C5H11N2O5P (P-1): theory against experiment

Volume: measured: 9.31 Å³/atom (120 K, diffraction) | calculated: r²SCAN+rVV10 8.93 Å³/atom